We ran optB86b-vdW on nickel(II) telluride (space group R3m) and found that its volume is 19.1 Å³ per atom. Experiment gives NiTe (P63/mmc) a volume of 18.45 Å³/atom (diffraction). When MoSn2S2Se4 (space group P-3m1) (at 3 GPa) is calculated with rev-vdW-DF2, the volume is 21.5 Å³ per atom. When indium phosphide is calculated with GW (G₀W₀@PBE), the calculated band gap is 0.94 eV. When it is measured, the band gap is 1.35 eV (sphalerite, at Γ). We ran MS2 on ordered HfGe0.5Si0.5O4 (space group I-4) and found that its hole mass (harmonic mean over directions) is 1.454 m_e.